Computed values

Crystal; Space group; Case; Method; Remark; Result; observed
SnIn2Ag2; Cm, No. 8; -; AM05; doubtful: it includes the strain energy of another functional's geometry; energy of formation 0.04 eV per atom; -
AlGa3P3As; Cm, No. 8; (001)-plane biaxial strain: +1%; PBE+D3; -; computed smallest direct gap 1.254 eV; -
Sn; Ia-3; +1% uniaxial strain along [001]; rev-vdW-DF2; -; volume 34.2 Å³ per atom; unstrained Sn (I41/amd): volume 27.05 Å³/atom (diffraction)
MgCNi3; Pm-3m; -0.8% biaxial strain in the (001) plane; SevenNet-0 (machine-learned potential); -; volume 11.0 Å³ per atom; -
BSb; -; sheet; HSE06@PBE; -; electron affinity 4.04 eV; -
Al2GaIn4Sb7; R3m, No. 160; -; MACE-MPA-0 (machine-learned potential); -; volume 33.4 Å³ per atom; -
Ta5Ti3C4; P3m1, No. 156; -; r²SCAN; -; energy of formation -0.63 eV per atom; -
ordered Cd0.5Hg0.5Te; Pmn2_1, No. 31; -; GGA-PBE; -; volume 36.6 Å³ per atom; -
Al2Ga2Sc3LuO12; R3, No. 146; +1.2% uniaxial strain parallel to [0001]; SevenNet-0 (machine-learned potential); -; volume 10.8 Å³ per atom; -
GeSSe; -; 2D form, isotropic in-plane strain of -1%; MACE-MPA-0 (machine-learned potential); -; "energy relative to the unstrained cell 2.252 meV/atom; mean in-plane stress, positive in tension -1.049 N/m"; -
MoW2Si6; C222, No. 21; -; GGA-PBEsol; -; bulk modulus 231 GPa; -
Al2TlKF8; Cmmm, No. 65; (001)-plane biaxial strain: +1%; GGA-PBEsol; -; volume 13.6 Å³ per atom; -
AlGaInN3; Imm2, No. 44; -; HSE06; -; computed smallest direct gap 2.346 eV; -
AuIn; P4/mmm; +3% uniaxial strain along [001]; GGA-PBE; -; "lattice constant a 3.746 Å; lattice constant c 3.068 Å; density 12.02 g/cm³; mean distance to the nearest neighbour 3.061 Å; shortest distance from In to its first shell of neighbours 3.061 Å; longest distance from In to its first shell of neighbours 3.068 Å"; -
ZrCr3N4; Cmmm; at 3 GPa; r²SCAN; -; net moment 1.06 μB per atom; -
NdLaO3; P3m1, No. 156; -; GGA-PBEsol; -; energy of formation -3.45 eV per atom; -
SnCu3Ag3Sb; Pmm2, No. 25; biaxially strained by +2% in the (001) plane, cell otherwise fixed; GGA-PBEsol; -; "density of states within about 0.2 eV of the Fermi level 0.232 states/eV per atom; energy relative to the unstrained cell 9.013 meV/atom; mean in-plane stress, positive in tension 4.296 GPa"; -
InB2As3; P-6m2, No. 187; -; PBE+D3(BJ); -; density of states within about 0.4 eV of the Fermi level 0.297 states/eV per atom; -
ordered Sn0.4375Si0.5625; P3m1, No. 156; -; GGA-PBEsol; -; computed band gap 0.00 eV; -
ZrSi2Ge3; I-4m2; -; GGA-PBE; doubtful: it includes the strain energy of another functional's geometry; energy of formation 0.25 eV per atom; -
ordered Cd0.5Zn0.5Te; P3m1, No. 156; at a pressure of 3 GPa; PET-OMat-S+D3(BJ) (machine-learned potential); -; volume 29.5 Å³ per atom; -
Mo3W3B2P2; Amm2, No. 38; (001)-plane biaxial strain: +2%; GGA-PBE; -; "density of states within about 0.2 eV of the Fermi level 0.551 states/eV per atom; energy relative to the unstrained cell 13.11 meV/atom; mean in-plane stress, positive in tension 7.910 GPa"; -
antiperovskite GaMn3C; Pm-3m, No. 221; lattice fixed to that of Mn3AlC; GGA-PBE; -; net moment 0.81 μB per atom; unstrained GaMn3C (Pm-3m): saturation moment per atom 0.6622 μB (powder, in a saturating field, 4.2 K, high-field magnetisation)
GaAl2PAs2; P3m1; -3.6% biaxial strain in the (0001) plane, other dimensions held; GGA-PBEsol; -; "energy relative to the unstrained cell 36.61 meV/atom; mean in-plane stress, positive in tension -7.984 GPa"; -
hafnium orthosilicate (HfSiO4); Ima2, No. 46; -1% uniaxial strain parallel to [100]; GGA-PBE; -; "energy relative to the unstrained cell 0.659 meV/atom; uniaxial stress, positive in tension -0.750 GPa"; -
WMoIr2Co4; Amm2; -; PET-OMat-S (machine-learned potential); without LO-TO splitting; top optical phonon 259 cm⁻¹; -
YScAl2O6; P-3m1; -; GGA-PBE; -; lowest optical phonon at the zone centre (negative if imaginary) 119.3 cm⁻¹; -
Ta3NbO8; P2/m; -; PET-OMat-S (machine-learned potential); without LO-TO splitting; top optical phonon 705 cm⁻¹; -
PbHfBa2O6; P4/mmm, No. 123; -; GGA-PBE; -; volume 15.6 Å³ per atom; -
TiHf5N6; P4/mmm, No. 123; +1% uniaxial strain parallel to [100]; GGA-PBEsol; -; computed band gap 0.00 eV; -
ordered MnGa0.5Al0.5; Pmmm, No. 47; antiferromagnetic order between adjacent (100) planes; r²SCAN; -; computed band gap 0.00 eV; -
IrRuCl6; -; sheet; GGA-PBEsol; -; "lattice constant a 5.983 Å; mean distance to the nearest neighbour 2.334 Å; height between the outermost atoms 2.602 Å; shortest distance from Ir to its first shell of neighbours 2.333 Å; longest distance from Ir to its first shell of neighbours 2.333 Å"; -